DFT-r2SCAN predicts that HfNb₂N (P4/nmm) ((001)-plane biaxial strain: +3%, cell clamped out of plane) (remark: without LO-TO splitting) has a top zone-centre optical mode of 524 1/cm. HSE12s predicts that ErZrTi₂P₂ (I4mm) has a net magnetic moment μ of 0.74 μB/atom. HSE06+BSE predicts that Cs₂CN₂ (C2/m) has an electron–hole binding energy of the lowest direct excitonic state of 0.731 eV and an index of refraction at 589 nm (excitons included) of 1.965. DFT-r2SCAN predicts that Ti₂Pt₂GePb (R3m) has a frequency of the lowest Γ-point optical mode (negative values denote imaginary frequencies) of 73.72 1/cm. MS-PBEl predicts that fluorite-type FeSi₂ ((001) plane strained biaxially by +3.6%) has a mean atomic volume of 13.1 Å^3/atom. When unstrained FeSi2 (P4/mmm) is measured, the volume is 12.88 Å³/atom (diffraction). DFT-HSE06 gives Ag2CdHfSe2Te2 (Fmm2) a ΔEf of -0.61 eV atom⁻¹. DFT-r2SCAN gives CdSnN₂ (I-42d) (remark: without LO-TO splitting) a top zone-centre optical mode of 673 1/cm. DFT-PBEsol gives Zr₅Zn (P4/mmm) an electron-phonon resistivity at 300 K of 67.0 micro-ohm cm. DFT-PBEsol predicts that HfRhCuZn (I-4m2) has a ρ × λ (directional average) of 34.90 10⁻¹⁶ Ω m², a product of resistivity and electron mean free path in the ab plane of 27.36 10⁻¹⁶ Ω m², a bulk resistivity × MFP, c direction of 77.71 10⁻¹⁶ Ω m² and a Poisson's ratio from the Hill-averaged bulk and shear moduli of 0.391. LAK gives rutile-type IrO₂ ((110) plane strained biaxially by -3.6%) a mean density of states in a window of roughly ±0.2 eV centred on EF of 0.443 states/eV per atom. HISS gives Ga₃Al₂BP₆ (P3m1) (keeping the Ga₃Al₂BAs₆ lattice) a theoretical band gap of 1.69 eV. DFT-PBEsol predicts that BaAs₂ (P2₁/m) (keeping the CaAs₂ lattice) has a mean density of states in a window of roughly ±0.2 eV centred on EF of 0.169 states/eV per atom. DFT-r2SCAN predicts that K3Bi3Te2SSe3 (Cm) has a frequency of the lowest Γ-point optical mode (negative values denote imaginary frequencies) of 35.86 1/cm. MS-B86bl predicts that β-Sn (I41/amd) has a mean density of states in a window of roughly ±0.2 eV centred on EF of 0.465 states/eV per atom and a ⟨vF⟩ of 12.98 10⁵ m/s. AM05 gives Mn₃Rh (Pm-3m) ((001) plane strained biaxially by +2.25%) a net magnetic moment μ of 0.00 μB/atom. DFT-PBEsol predicts that PtCuZn₄ (C2/m) has a mean density of states in a window of roughly ±0.2 eV centred on EF of 0.299 states/eV per atom, a polycrystalline shear modulus in the Voigt-Reuss-Hill approximation of 41.72 GPa, a modulus of elasticity (Hill average) of 114.1 GPa, a Drude plasma energy ħω_p averaged over directions of 7.416 eV, a ρ × λ (directional average) of 9.041 10⁻¹⁶ Ω m² and a Poisson's ratio from the Hill-averaged bulk and shear moduli of 0.368. MACE-MPA-0 (machine-learned potential) predicts that Rb₂CuBr₃Cl (Amm2) (keeping the Rb₂AgBr₃Cl lattice) has a frequency of the lowest Γ-point optical mode (negative values denote imaginary frequencies) of 39.26 1/cm. TM gives CsAlSeS (Ama2) (under uniaxial strain of +1% in the [001] direction, other dimensions fixed) an E_strain of 0.135 meV per atom and a σ (uniaxial, tension positive) of 0.156 GPa. DFT-PBEsol gives ordered MgBiS₂Br₀.₅Cl₀.₅ (Cm) (remark: without LO-TO splitting) a top zone-centre optical mode of 349 1/cm. PBEsol+DMFT gives LaNi₂Si (R-3m) a largest long-lived d-shell local moment in the paramagnetic state of 0.052 μ_B, a largest instantaneous d-shell magnetic moment of 0.989 μ_B and a QP mass enhancement of 1.170. PET-OMat-S (machine-learned potential) predicts that Zr2AuZn (I4/mmm) has a frequency of the lowest Γ-point optical mode (negative values denote imaginary frequencies) of 87.98 1/cm. PET-MAD-S 1.6 (machine-learned potential) predicts that Nb₃MoRu₂ (Cmmm) has a bulk elastic modulus of 190 GPa. r2SCAN+D3(BJ)-ATM gives ordered CsBr₀.₇₅I₀.₂₅ (Cmmm) a mean electronic dielectric constant ε∞ of 2.496 and an isotropically averaged refractive index n(λ → ∞) of 1.580. DFT-r2SCAN gives Sc2S2Se (Immm) (+2% uniaxial strain along [001]) a lattice parameter a of 3.754 angstrom, a b-axis lattice constant of 5.103 angstrom, a lattice parameter c of 12.10 angstrom, a D_calc of 3.339 g/cc, a mean distance to the closest neighbouring atom of 2.600 angstrom and a smallest first-neighbour distance of scandium of 2.571 angstrom. PET-OMat-S (machine-learned potential) predicts that Sn3Si4C3 (R3m) (+3% biaxial strain in the (0001) plane) has a mean atomic volume of 18.9 Å^3/atom. DFT-r2SCAN gives ordered Al₀.₆Ga₀.₄As (R3m) an electron effective mass of 0.10 m₀. BEEF-vdW predicts that AlCu (Cm) has a mean atomic volume of 13.7 Å^3/atom. As measured, AlCu (C2/m) has a volume of 14.03 Å³/atom (diffraction). AM05 gives ordered PbS₀.₅Se₀.₂₅Te₀.₂₅ (P4mm) a mean atomic volume of 29.5 Å^3/atom. rVV10 predicts that HfTi₂S₆ (R-3) has a mean atomic volume of 20.6 Å^3/atom. DFT-PBEsol predicts that K2OsO2BrCl3 (Fmm2) has a mean electronic dielectric constant ε∞ of 3.177 and an isotropically averaged refractive index n(λ → ∞) of 1.782. rMS-RPBEl gives Fr₂PbCl₄ (I4/mmm) a mean atomic volume of 44.3 Å^3/atom. DFT-PBEsol gives KMg₂Cd₂Bi₃ (R-3m) (remark: without LO-TO splitting) a top zone-centre optical mode of 261 1/cm.